Computed values

[WC] SnO2 (space group Pmn21): calculated direct gap Eg,dir = 1.019 eV [experiment: SnO2 (rutile, P42/mnm): band gap = 3.8 eV (powder, UV-vis-NIR diffuse reflectance)]
[HLE17] Tl3TeBr (space group C2/m), +3% biaxial strain in the (100) plane, other dimensions held: calculated energy gap = 1.31 eV
[DFT (LDA)] ZrW2S6 (space group C2/m) (remark: doubtful: it includes the strain energy of another functional's geometry): E_f = -1.03 eV per atom
[DFT-r2SCAN] MgSe (space group R3m): ε(0) = 6.7